Calculations on tetragonal ordered Ga$_{0.5}$Al$_{0.5}$Bi (space group P-4m2) (constrained to the GaAlSb$_2$ lattice) with DFT (PBE) yield a bulk modulus B of 58 GPa.
Calculations on monoclinic Ge$_2$ZnO$_3$ (space group C2/m) with PBEsol+D3(BJ) (remark: doubtful: it includes the strain energy of another functional's geometry) yield an E$_f$ of -1.21 eV/atom.
Calculations on cubic CuAl$_2$ (space group Fm-3m) (constrained to the AuAl$_2$ lattice) with PET-OMAD-S (machine-learned potential) yield a modulus of rigidity (Hill average) of 36.24 GPa, a VRH-averaged elastic modulus E of 86.24 GPa, a C$_{11}$ of 83.62 GPa, a C$_{12}$ of 27.68 GPa, a C$_{44}$ of 43.11 GPa and a polycrystalline Poisson's ratio ν (Hill average) of 0.190. As measured, unstrained CuAl2 (I4/mcm) has a shear modulus of 41.4 GPa (4.2 K, ultrasonic pulse-echo) and a Poisson's ratio of 0.34. As measured, unstrained CuAl2 (theta phase, I4/mcm) has a Young's modulus of 109.9 GPa (4.2 K, pulse-echo-overlap ultrasound).
With DFT (PBEsol), we obtain for WMo7N8 (space group P-6m2) (-0.5% uniaxial strain along [0001]) an average lateral strain of 0.124 %.
Calculations on NaNdZr2O6 (space group Fm-3m) with MACE-MPA-0 (machine-learned potential) yield a longitudinal sound velocity v$_l$ (polycrystalline) of 7.272 km/s, a shear sound speed (polycrystalline) of 3.921 km/s and a Debye temperature derived from elastic moduli of 536.8 K.
With SevenNet-l3i5+D3(BJ) (machine-learned potential), we obtain for tetragonal ordered Sc$_{0.8}$In$_{0.2}$N (space group I4/mmm) a modulus of rigidity (Hill average) of 125.4 GPa, a VRH-averaged elastic modulus E of 312.1 GPa, a C$_{11}$ of 380.9 GPa, a C$_{12}$ of 116.8 GPa, a C$_{13}$ of 118.4 GPa and a C$_{33}$ of 361.2 GPa.
With WC, we obtain for trigonal ordered Mg$_{0.5}$Zn$_{0.5}$O (space group P3m1) (-1% biaxial strain parallel to (0001)) an E$_{strain}$ of 1.513 meV/atom and a mean in-plane stress σ$_∥$ (positive = tensile) of -2.061 GPa.
Calculations on trigonal Sn$_3$S$_5$Se (space group P3m1) (+1.5% biaxial strain parallel to (0001)) with GLLB-SC yield a calculated smallest direct gap of 2.052 eV.
With DFT (PBE), we obtain for orthorhombic YLuZr$_2$O$_7$ (space group Imma) (remark: doubtful: it includes the strain energy of another functional's geometry) an E$_f$ of -3.44 eV/atom.
With DFT (PBE), we obtain for monoclinic LuTiO$_3$Cl (space group C2/m) (-1.6% biaxial strain parallel to (010)) a largest Lu–ligand distance in the first coordination shell of 2.374 Å and a strain perpendicular to the (010) plane of 1.134 %.
With DFT-LDA, we obtain for beta-InSe (space group P6$_3$/mmc) an E$_f$ of -0.49 eV/atom. In experiments on InSe (phase not stated), the formation enthalpy is -28.2 kcal/mol (298 K, combustion calorimetry).
Calculations on monoclinic SnHfSi$_2$O$_8$ (space group Pm) (Pm site ordering, fraction of unlike pairs = 44%) with WC (remark: doubtful: it includes the strain energy of another functional's geometry) yield a configurational energy relative to the ordered Pm structure containing 22% unlike pairs of -0.008 meV/atom.
Calculations on ScGaN2 (space group Pmmn) with PET-OMat-S (machine-learned potential) yield an E$_f$ of -0.97 eV/atom.
With PBE+D3(BJ), we obtain for orthorhombic Nb$_2$WMoS$_8$ (space group Pmm2) (uniaxial strain ∥ [100]: +1%) an E$_{strain}$ of 1.045 meV/atom and a uniaxial stress σ (positive in tension) of 1.901 GPa.
With GFN1-xTB (tight binding), we obtain for hexagonal InN (+3% biaxial strain parallel to (0001)) (remark: without LO-TO splitting) a highest optical phonon frequency at Γ of 413 cm⁻¹. Experiment gives InN (F-43m) a highest zone-centre phonon of 457 cm⁻¹ (film, Raman scattering).
Calculations on rhombohedral Sc$_2$GaAlO$_6$ (space group R3) with DFT (PBE) yield an E$_f$ of -2.93 eV/atom.
With DFT (PBEsol), we obtain for trigonal TiSi$_3$C$_4$ (space group P3m1) (pressurized to 3 GPa) a lattice constant a of 3.105 Å, a c-axis lattice parameter of 20.64 Å, a crystal density of 3.472 g/cm^3, an average nearest-neighbor distance of 1.899 Å, a shortest Ti nearest-neighbour distance of 1.954 Å and a largest Ti–ligand distance in the first coordination shell of 2.062 Å.
With DFT (PBE), we obtain for Ti4C3N (space group R-3m) (on the lattice of Hf4C3N) a DOS within ~0.2 eV of E$_F$ of 0.244 states/eV per atom.
Calculations on orthorhombic TaNbRu$_5$Co (space group Immm) (uniaxial strain ∥ [100]: -1.5%) with MACE-MPA-0 (machine-learned potential) yield an E$_{strain}$ of 2.951 meV/atom and a uniaxial stress σ (positive in tension) of -4.396 GPa.
Calculations on trigonal MgCdZn$_2$O$_4$ (space group P3m1) (-1.5% biaxial strain parallel to (0001)) with DFT (PBEsol) yield an average volume per atom of 12.7 Å³/atom.
Calculations on monoclinic MnSb$_2$S$_4$ (+1.5% biaxial strain parallel to (001)) with DFT (r2SCAN) yield a net magnetization of 0.71 μB per atom.
With DFT (PBEsol), we obtain for orthorhombic Sn$_2$ZrTiO$_6$ (space group Pmm2) an average volume per atom of 13.5 Å³/atom.
Calculations on cubic RuAgO$_3$ (space group Fd-3m) with PET-OMAD-S (machine-learned potential) yield an average volume per atom of 12.4 Å³/atom.
Calculations on trigonal RbAgCl$_2$ (space group P-3m1) with DFT (PBEsol) yield a C$_{44}$ of 6.94 GPa.